Al₃GaSb₄ [P4̄3m]
functional: r2SCAN
atomic volume: 29.3 Å³/atom

AlIn3P2Sb2 [Fmm2]
functional: PBEsol
atomic volume: 28.3 Å³/atom

In₄AlP₄As [Cm]
functional: PET-OMat-S+D3(BJ) (machine-learned potential)
atomic volume: 24.9 Å³/atom

rock-salt PbSe [Fm-3m]
functional: LDA
atomic volume: 27.4 Å³/atom
measured: volume = 28.71 Å³/atom (diffraction)